Computed values

| Compound | Symmetry | System | experiment | Theory | Remark | Result |
|---|---|---|---|---|---|---|
| hexagonal close-packed Ir | - | biaxially strained by +2% in the (0001) plane | - | DFT-LDA | - | density of states within about 0.2 eV of the Fermi level 1.213 states/eV per atom; mean in-plane stress, positive in tension 12.89 GPa |
| Co4NiAl5 | P4/m | biaxially strained by -3.6% in the (001) plane | - | MEAM (force field) | - | energy relative to the unstrained cell 26.54 meV/atom; mean in-plane stress, positive in tension -10.05 GPa |
| Pd2Ni2AuIn5 | Pm | biaxially strained by +2% in the (001) plane | - | LAK | doubtful | density of states within about 0.2 eV of the Fermi level 0.377 states/eV per atom |
| Na2Li2OSe | R3m | at the lattice parameters of Na2Li2OTe | - | DFT (PBEsol) | - | computed smallest direct gap 1.391 eV |
| cubic FeF3 | Pm-3m | - | FeF3 (pyrochlore, Fd-3m): ordered moment = 3.32 μB (for Fe, neutron diffraction) | DFT (PBEsol) | - | largest spin moment on one atom 3.901 μB |
| wurtzite AlN | P6_3mc | [0001], [1-100] shear strain component = +0.75% | AlN (F-43m): highest zone-centre phonon = 646 cm⁻¹ (film, infrared spectroscopic ellipsometry) | DFT (PBEsol) | without LO-TO splitting | highest zone-center phonon frequency 715 cm-1 |
| PbGe2Te3 | Immm | - | - | r2SCAN meta-GGA | - | volume 29 Å³/atom |
| GeSi4C5 | P3m1 | - | - | GW (G0W0@PBE) | - | computed smallest direct gap 3.785 eV |
| InScO3 | R-3c | - | - | DFT (PBEsol) | - | mean electron effective mass 0.34 m_e |
| InGaAl4N6 | Cm | - | - | PET-MAD-S 1.6 (machine-learned potential) | without LO-TO splitting | highest zone-center phonon frequency 799 cm-1 |
| Ti3NbC4 | P-43m | - | Ti0.75Nb0.25C (alloy, Fm-3m): Young's modulus = 497 GPa (nanoindentation) | PET-OMat-S (machine-learned potential) | - | shear modulus (Hill average) 51.55 GPa; Young's modulus (Hill average) 139.9 GPa; elastic constant C11 210.8 GPa; elastic constant C12 139.8 GPa; elastic constant C44 66.22 GPa |
| GeBi2Sb2Te7 | P3m1 | +3% (0001) biaxial strain, out-of-plane dimension fixed | - | DFT-LDA | doubtful: the gap is so narrow that the bands may be crossed or inverted | computed smallest direct gap 0.109 eV |
| Sn2GeSi3N8 | Pm | biaxially strained by -1% in the (001) plane | - | DFT (PBEsol) | - | energy relative to the unstrained cell 2.552 meV/atom; mean in-plane stress, positive in tension -3.128 GPa |
| rock-salt PbTe | - | uniaxially strained by -1% along [001] | - | revPBE | - | energy relative to the unstrained cell 1.109 meV/atom; uniaxial stress, positive in tension -1.007 GPa |
| AsBN2 | R3m | - | - | DFT-LDA | doubtful | mean electron effective mass 0.81 m_e |
| cuprite Cu2O | - | - | highest zone-centre phonon = 605 cm⁻¹ (cuprite, single crystal, infrared reflectance with Kramers-Kronig transformation) | MACE-MPA-0 (machine-learned potential) | without LO-TO splitting | highest zone-center phonon frequency 596 cm-1 |
| In2Ga4ScAlSe12 | P1 | +1.5% (010) biaxial strain, out-of-plane dimension fixed | - | DFT (PBEsol) | - | mean electron effective mass 0.18 m_e |
| Rb2PdF6 | Fm-3m | biaxially strained by -1% in the (001) plane | - | SevenNet-l3i5 (machine-learned potential) | - | energy relative to the unstrained cell 0.298 meV/atom; mean in-plane stress, positive in tension -0.259 GPa |
| Mn5Co4Pd | P4/mmm | - | - | DFT (PBEsol) | - | density 8.706 g/cm³; mean distance to the nearest neighbour 2.465 Å; lattice constant a 2.849 Å; lattice constant c 14.50 Å; mean distance from the Pd site to its 8 nearest neighbours 2.629 Å |
| zinc-blende ZnTe | - | +2.4% (001) biaxial strain, out-of-plane dimension fixed | - | DFT (PBE) | - | energy relative to the unstrained cell 9.158 meV/atom; mean in-plane stress, positive in tension 2.077 GPa |
| 4H-Ge | P6_3/mmc | - | Ge (Fd-3m): volume = 22.64 Å³/atom (298 K, diffraction) | Tersoff (force field) | - | volume 23 Å³/atom |
| Mg2CdPb | Pmm2 | - | - | DFT (PBE) | - | longest distance from Cd to its first shell of neighbours 3.447 Å |
| 4H-Cu | P6_3/mmc | - | Cu (Fm-3m): volume = 11.81 Å³/atom (diffraction) | r2SCAN meta-GGA | - | volume 11 Å³/atom |
| YScIn2N4 | Pmm2 | uniaxially strained by +1.6% along [100] | - | DFT (PBE) | - | longest distance from Sc to its first shell of neighbours 2.357 Å; mean transverse strain -0.353 % |